Computed values

Compound	Space group	System	Functional	Remark	Result	expt.
Hf3S2Se2Te2	P3m1	-	optB88-vdW	-	frequency of the lowest Γ-point optical mode (negative values denote imaginary frequencies) -36.71 cm⁻¹	-
SrPb₂F₆	Immm	-	PBEsol	-	θD from elastic constants 259.6 K	-
ordered AgBr₀.₂I₀.₈	I4/mmm	-1% biaxial strain in the (110) plane	r2SCAN	-	unit-cell edge length a 4.303 Å; unit-cell parameter c 29.87 Å; mass density 6.770 g/cm^3; nearest-neighbor distance averaged over all atoms 2.931 Å; min. Br–1NN distance 2.862 Å; distance from Br to its farthest first-shell neighbor 3.074 Å	-
Ca₃W₂As₆	I4/mmm	-	MS0	-	electronic density of states near the Fermi level (within about 0.4 eV) 0.539 states/eV per atom	-
TaPt₆Si₄	P-6m2	-	r2SCAN	-	frequency of the lowest Γ-point optical mode (negative values denote imaginary frequencies) 21.08 cm⁻¹	-
2H-SnS2	P-3m1	-1.5% biaxial strain in the (0001) plane	DD-r2SCANH	-	theoretical energy band gap 2.6 eV	unstrained SnS2 (P-3m1): band gap = 2.2 eV (298 K, direct)
Cd4Se3Te	R-3m	-	HSE06	-	formation enthalpy -0.5 eV per atom	-
In2AsN	P4/mmm	at 8 GPa	LDA	without LO-TO splitting	highest-frequency Γ mode without LO–TO splitting 300 cm⁻¹	-
Ir₂CoCuAl₄	C222	-	TPSS	-	magnetic moment 0.2 μB/atom	-
Rb2KTlI4	P2/m	-2.4% uniaxial strain along [100]	r2SCAN	-	unit-cell edge length a 8.650 Å; unit-cell edge length b 5.149 Å; unit-cell parameter c 8.975 Å; mass density 4.066 g/cm^3; nearest-neighbor distance averaged over all atoms 3.574 Å; min. Tl–1NN distance 3.547 Å	-
alpha-GeS	-	+1.5% shear strain between [010] and [100]	BEEF-vdW	-	theoretical Eg^dir 1.446 eV	unstrained GeS (Pnma): smallest direct gap = 1.6 eV (single crystal, room-temperature absorption)
BaCN₂	R-3m	+1% biaxial strain in the (0001) plane	PET-OMat-S (machine-learned potential)	-	energy relative to the unstrained structure 0.859 meV per atom; average in-plane stress (σxx + σyy)/2 (tensile > 0) 0.686 GPa	-
CdHfN₂	R-3m	-	AM05	-	volume 12 Å^3/atom	-
Hf4N	Pm-3m	-2.25% uniaxial strain along [001], other dimensions held	PBEsol	-	frequency of the lowest Γ-point optical mode (negative values denote imaginary frequencies) 122.2 cm⁻¹	-
Cu₂GaTlS₄	I-42m	-	N12-SX	-	theoretical energy band gap 0.6 eV	-
InGa₃Al₂P₆	Pmm2	-	r2SCAN	-	frequency of the lowest Γ-point optical mode (negative values denote imaginary frequencies) 66.86 cm⁻¹; lattice thermal conductivity at room temperature, averaged over x, y and z 31.90 W/(m K); mean phonon thermal conductivity κph at room temperature, excluding phonon-isotope scattering 32.46 W/(m K)	-
Ga₂AlPSb₂	Imm2	-	HSE06	-	formation enthalpy -0.3 eV per atom	-
chalcopyrite ZnSiSb₂	-	-	r2SCAN	-	mass density 5.094 g/cm^3; nearest-neighbor distance averaged over all atoms 2.605 Å; unit-cell edge length a 6.064 Å; unit-cell parameter c 11.95 Å; average nearest-neighbor distance at the 4-coordinate Sb site 2.613 Å	-
ordered Hg₀.₅Cd₀.₅C₂N₂S₂	I-4	-3% uniaxial strain along [100]	r2SCAN	-	mass density 3.174 g/cm^3; nearest-neighbor distance averaged over all atoms 1.474 Å; min. N–1NN distance 1.166 Å; distance from N to its farthest first-shell neighbor 1.166 Å; average Poisson strain 1.304 %	unstrained Hg0.5Cd0.5C2N2S2 (I-4): density = 3.3 g/cm³ (single crystal, measured density)
Pd₂Si₃	P6₃/mmc	-	r2SCAN+rVV10	-	volume 16 Å^3/atom	-
SrYScTe4	P2/m	-	HSE06	-	volume 36 Å^3/atom	-
ZrNiCdAl	P-6m2	on the lattice of ZrNiAuAl	HSEsol	-	theoretical energy band gap 0.0 eV	-
InS	R-3m	-3% biaxial strain in the (0001) plane	r2SCAN+D3(BJ)	-	out-of-plane strain normal to (0001) 2.059 %	-
chalcopyrite CdSnP2	I-42d	+1.5% shear strain between [110] and [001]	HISS	-	frequency of the lowest Γ-point optical mode (negative values denote imaginary frequencies) 67.64 cm⁻¹	-